Computed values

HSE06 gives AcPtP (actinium platinum phosphide) [P63/mmc, #194] a calculated band gap Eg of 0.0 eV.
r²SCAN gives wolframite-type magnesium tungsten oxide [P2/c, #13] a mean atomic volume of 11 A^3/atom. Measurements on MgWO4 (P2/c) find a volume of 11.00 Å³/atom (diffraction).
DD-r2SCANH with spin-orbit coupling gives Be3Hf2O7 (beryllium hafnium oxide) [P-421m, #113] a calculated band gap Eg of 6.7 eV.
r²SCAN predicts that the Zr-Ir compound Zr5Ir3 [P63/mcm, #193] has a mean atomic volume of 19 A^3/atom. Experiment gives Zr5Ir3 (P6122) a volume of 20.09 Å³/atom (diffraction).
an independent-particle absorption spectrum (r2SCAN, shifted to HSE06's gap) predicts that cadmium selenite [Pnma, #62] (gap: HSE06, wavelength: 589, thickness: 500) has an Abbe coefficient of 32.7.
r2SCAN+D4 gives SbBr2F [Pnma, #62] a ρ of 4.30 g/cm^3.
r2SCAN+U gives FeGe3O8 [Cmmm, #65] a ρ of 5.84 g/cm^3.
r²SCAN predicts that the Mg-Ru-Sn compound Mg2Ru5Sn3 [C2/m, #12] has a ρ of 9.59 g/cm^3, a cohesive energy Ec of 4.61 eV atom⁻¹ and a density of states at the Fermi level of 0.878 per eV per atom.
r2SCAN+rVV10 gives PaO2Br [Cmcm, #63] a formation energy from the elements of -3.3 eV atom⁻¹.
PBE gives rhombohedral K2Sn2O3 a magnetization M of 0.0 μB per atom.
r²SCAN predicts that Sr2ZnIrO6 (strontium zinc iridium oxide) [P21/c, #14] has a calculated direct band gap of 0.62 eV.
r²SCAN predicts that BaMnAs2 [Amm2] has a calculated direct band gap of 0.38 eV.